* Ba5Bi3 [P63/mcm]: HSE06 calculated bandgap 0.54 eV
* hexagonal LaBr$_3$ [P6$_3$/m], at the r2SCAN+rVV10 geometry: G0W0@r²SCAN, plus r²SCAN's shift by spin-orbit coupling calculated bandgap 5.35 eV; vs experiment: optical gap = 5.4 eV (10 K, synchrotron luminescence excitation spectra)
* marcasite-type FeSe$_2$: GW (G0W0@r²SCAN) calculated bandgap 0.90 eV; vs experiment: band gap = 0.9 eV
* chalcopyrite CuAlSe$_2$, at the r2SCAN geometry: G0W0@r²SCAN calculated bandgap 2.44 eV; vs experiment: band gap = 2.61 eV (diffuse reflectance)